crystal, space group, method, remark, result, lab value
Fe3MnNb2, "P63/mmc, #194", r2SCAN+DMFT at 600 K with a fixed double counting, -, "DMFT-calculated visible light transmission (VLT) through a 10 nm metal layer 12 %; paramagnetic gap from the DMFT optics calculation 0.0 eV; conductivity spectral weight from 0 to 0.5 eV in DMFT, normalised to its band-theory value 93 %; DMFT absorption coefficient at 5000 nm 32.0 per μm; reflectivity at 5000 nm (DMFT) 86 %; α_sol (flat surface, DMFT) 31.9 %", -
SnCoZr, "P-62m, #189", r2SCAN+DMFT at 600 K with a fixed double counting, -, "DMFT-calculated visible light transmission (VLT) through a 10 nm metal layer 18 %; paramagnetic gap from the DMFT optics calculation 0.0 eV; conductivity spectral weight from 0 to 0.5 eV in DMFT, normalised to its band-theory value 84 %; DMFT absorption coefficient at 5000 nm 13.5 per μm; reflectivity at 5000 nm (DMFT) 66 %; α_sol (flat surface, DMFT) 44.8 %", -
CoMnB3, "Cmcm, #63", r2SCAN+DMFT at 600 K with a fixed double counting, -, "DMFT-calculated visible light transmission (VLT) through a 10 nm metal layer 25 %; paramagnetic gap from the DMFT optics calculation 0.0 eV; conductivity spectral weight from 0 to 0.5 eV in DMFT, normalised to its band-theory value 72 %; DMFT absorption coefficient at 5000 nm 27.2 per μm; reflectivity at 5000 nm (DMFT) 84 %; α_sol (flat surface, DMFT) 45 %", -
L21 MnFe2Si, -, r2SCAN+DMFT at 600 K with a fixed double counting, -, "DMFT-calculated visible light transmission (VLT) through a 10 nm metal layer 15 %; paramagnetic gap from the DMFT optics calculation 0.0 eV; conductivity spectral weight from 0 to 0.5 eV in DMFT, normalised to its band-theory value 37 %; DMFT absorption coefficient at 5000 nm 17.6 per μm; reflectivity at 5000 nm (DMFT) 76 %; α_sol (flat surface, DMFT) 39.2 %", -
Hf2MnCo5B2, P4/mbm, r2SCAN+DMFT at 600 K with a fixed double counting, -, "DMFT-calculated visible light transmission (VLT) through a 10 nm metal layer 18 %; paramagnetic gap from the DMFT optics calculation 0.0 eV; conductivity spectral weight from 0 to 0.5 eV in DMFT, normalised to its band-theory value 65 %; DMFT absorption coefficient at 5000 nm 22.6 per μm; reflectivity at 5000 nm (DMFT) 78 %; α_sol (flat surface, DMFT) 41.9 %", -
Co4H, P-3m1, r2SCAN+DMFT at 600 K with a fixed double counting, -, "DMFT-calculated visible light transmission (VLT) through a 10 nm metal layer 22 %; paramagnetic gap from the DMFT optics calculation 0.0 eV; conductivity spectral weight from 0 to 0.5 eV in DMFT, normalised to its band-theory value 74 %; DMFT absorption coefficient at 5000 nm 47.6 per μm; reflectivity at 5000 nm (DMFT) 92 %; α_sol (flat surface, DMFT) 26.4 %", -
K2NiF4-type CoSr2O4, -, PBEsol+DMFT at 600 K with no U on the anions, -, "DMFT-calculated visible light transmission (VLT) through a 10 nm metal layer 74 %; conductivity spectral weight from 0 to 0.5 eV in DMFT, normalised to its band-theory value 69 %; α_sol (flat surface, DMFT) 63.6 %; DMFT absorption coefficient at 5000 nm 20.0 per μm; reflectivity at 5000 nm (DMFT) 69 %; paramagnetic gap from the DMFT optics calculation 0.0 eV", -
Cu2Sb-type Mn2Sb, -, r2SCAN+DMFT at 600 K with no U on the anions and a fixed double counting, -, "DMFT-calculated visible light transmission (VLT) through a 10 nm metal layer 29 %; paramagnetic gap from the DMFT optics calculation 0.0 eV; conductivity spectral weight from 0 to 0.5 eV in DMFT, normalised to its band-theory value 42 %; DMFT absorption coefficient at 5000 nm 18.0 per μm; reflectivity at 5000 nm (DMFT) 76 %; α_sol (flat surface, DMFT) 48.2 %", -
Fe10GaAl5, I422, r2SCAN+DMFT at 600 K with a fixed double counting, -, "DMFT-calculated visible light transmission (VLT) through a 10 nm metal layer 28 %; paramagnetic gap from the DMFT optics calculation 0.0 eV; conductivity spectral weight from 0 to 0.5 eV in DMFT, normalised to its band-theory value 83 %; DMFT absorption coefficient at 5000 nm 24.1 per μm; reflectivity at 5000 nm (DMFT) 81 %; α_sol (flat surface, DMFT) 45.3 %", -
Mn3Si, I-4, r2SCAN+DMFT at 600 K with a fixed double counting, -, "DMFT-calculated visible light transmission (VLT) through a 10 nm metal layer 26 %; paramagnetic gap from the DMFT optics calculation 0.0 eV; conductivity spectral weight from 0 to 0.5 eV in DMFT, normalised to its band-theory value 79 %; DMFT absorption coefficient at 5000 nm 22.9 per μm; reflectivity at 5000 nm (DMFT) 80 %; α_sol (flat surface, DMFT) 42.1 %", "Mn3Si (Fm-3m): band gap 0 eV (a metal, no gap)"
GaFe, "P4/mmm, #123", r2SCAN+DMFT at 600 K with a fixed double counting, -, "DMFT-calculated visible light transmission (VLT) through a 10 nm metal layer 29 %; paramagnetic gap from the DMFT optics calculation 0.0 eV; conductivity spectral weight from 0 to 0.5 eV in DMFT, normalised to its band-theory value 59 %; DMFT absorption coefficient at 5000 nm 30.8 per μm; reflectivity at 5000 nm (DMFT) 86 %; α_sol (flat surface, DMFT) 47.6 %", -
Co4Mn3Ge, "I4/mmm, #139", r2SCAN+DMFT at 600 K with a fixed double counting, -, "DMFT-calculated visible light transmission (VLT) through a 10 nm metal layer 18 %; paramagnetic gap from the DMFT optics calculation 0.0 eV; conductivity spectral weight from 0 to 0.5 eV in DMFT, normalised to its band-theory value 39 %; DMFT absorption coefficient at 5000 nm 22.2 per μm; reflectivity at 5000 nm (DMFT) 80 %; α_sol (flat surface, DMFT) 36.5 %", -
Zr3Co8Cu, R3m, r2SCAN+DMFT at 600 K with a fixed double counting, -, "DMFT-calculated visible light transmission (VLT) through a 10 nm metal layer 17 %; paramagnetic gap from the DMFT optics calculation 0.0 eV; conductivity spectral weight from 0 to 0.5 eV in DMFT, normalised to its band-theory value 99 %; DMFT absorption coefficient at 5000 nm 27.5 per μm; reflectivity at 5000 nm (DMFT) 83 %; α_sol (flat surface, DMFT) 34.5 %", -
ZnFeMn2N, "P4/mmm, #123", r2SCAN+DMFT at 600 K with no U on the anions and a fixed double counting, -, "DMFT-calculated visible light transmission (VLT) through a 10 nm metal layer 29 %; paramagnetic gap from the DMFT optics calculation 0.0 eV; conductivity spectral weight from 0 to 0.5 eV in DMFT, normalised to its band-theory value 69 %; DMFT absorption coefficient at 5000 nm 22.3 per μm; reflectivity at 5000 nm (DMFT) 80 %; α_sol (flat surface, DMFT) 45.2 %", -
HfFe6Ga6, Immm, r2SCAN+DMFT at 600 K with a fixed double counting, -, "DMFT-calculated visible light transmission (VLT) through a 10 nm metal layer 22 %; paramagnetic gap from the DMFT optics calculation 0.0 eV; conductivity spectral weight from 0 to 0.5 eV in DMFT, normalised to its band-theory value 68 %; DMFT absorption coefficient at 5000 nm 26.0 per μm; reflectivity at 5000 nm (DMFT) 81 %; α_sol (flat surface, DMFT) 42.8 %", -
HoFe4B, P6/mmm, r2SCAN+DMFT at 600 K with a fixed double counting, 4f levels left out, "DMFT-calculated visible light transmission (VLT) through a 10 nm metal layer 22 %; paramagnetic gap from the DMFT optics calculation 0.0 eV; conductivity spectral weight from 0 to 0.5 eV in DMFT, normalised to its band-theory value 86 %; DMFT absorption coefficient at 5000 nm 29.6 per μm; reflectivity at 5000 nm (DMFT) 85 %; α_sol (flat surface, DMFT) 35.9 %", -
Fe2HoB2, "I4/mmm, #139", r2SCAN+DMFT at 600 K with a fixed double counting, 4f levels left out, "DMFT-calculated visible light transmission (VLT) through a 10 nm metal layer 22 %; paramagnetic gap from the DMFT optics calculation 0.0 eV; conductivity spectral weight from 0 to 0.5 eV in DMFT, normalised to its band-theory value 75 %; DMFT absorption coefficient at 5000 nm 32.4 per μm; reflectivity at 5000 nm (DMFT) 88 %; α_sol (flat surface, DMFT) 43.4 %", -
Co4Y3, "Immm, #71", r2SCAN+DMFT at 600 K with a fixed double counting, -, "DMFT-calculated visible light transmission (VLT) through a 10 nm metal layer 20 %; paramagnetic gap from the DMFT optics calculation 0.0 eV; conductivity spectral weight from 0 to 0.5 eV in DMFT, normalised to its band-theory value 98 %; DMFT absorption coefficient at 5000 nm 19.8 per μm; reflectivity at 5000 nm (DMFT) 77 %; α_sol (flat surface, DMFT) 39.1 %", -
Co2FeB, "Pnma, #62", r2SCAN+DMFT at 600 K with a fixed double counting, -, "DMFT-calculated visible light transmission (VLT) through a 10 nm metal layer 22 %; paramagnetic gap from the DMFT optics calculation 0.0 eV; conductivity spectral weight from 0 to 0.5 eV in DMFT, normalised to its band-theory value 82 %; DMFT absorption coefficient at 5000 nm 33.8 per μm; reflectivity at 5000 nm (DMFT) 87 %; α_sol (flat surface, DMFT) 35.8 %", -
Ti2CaN3, "Immm, #71", r2SCAN+DMFT at 600 K with no U on the anions, -, "DMFT-calculated visible light transmission (VLT) through a 10 nm metal layer 63 %; α_sol (flat surface, DMFT) 68.2 %; reflectivity at 5000 nm (DMFT) 90 %; paramagnetic gap from the DMFT optics calculation 0.0 eV", -
Fe4Mn, "Fmmm, #69", r2SCAN+DMFT at 600 K with a fixed double counting, -, "DMFT-calculated visible light transmission (VLT) through a 10 nm metal layer 17 %; paramagnetic gap from the DMFT optics calculation 0.0 eV; conductivity spectral weight from 0 to 0.5 eV in DMFT, normalised to its band-theory value 58 %; DMFT absorption coefficient at 5000 nm 37.4 per μm; reflectivity at 5000 nm (DMFT) 88 %; α_sol (flat surface, DMFT) 29.1 %", -
Mn4Al11, P-1, r2SCAN+DMFT at 600 K with a fixed double counting, -, "DMFT-calculated visible light transmission (VLT) through a 10 nm metal layer 18 %; paramagnetic gap from the DMFT optics calculation 0.0 eV; conductivity spectral weight from 0 to 0.5 eV in DMFT, normalised to its band-theory value 110 %; DMFT absorption coefficient at 5000 nm 10.3 per μm; reflectivity at 5000 nm (DMFT) 64 %; α_sol (flat surface, DMFT) 48.1 %", -
Co2Fe, "P4/mmm, #123", r2SCAN+DMFT at 600 K with a fixed double counting, -, "DMFT-calculated visible light transmission (VLT) through a 10 nm metal layer 20 %; paramagnetic gap from the DMFT optics calculation 0.0 eV; conductivity spectral weight from 0 to 0.5 eV in DMFT, normalised to its band-theory value 60 %; DMFT absorption coefficient at 5000 nm 39.1 per μm; reflectivity at 5000 nm (DMFT) 88 %; α_sol (flat surface, DMFT) 28.1 %", -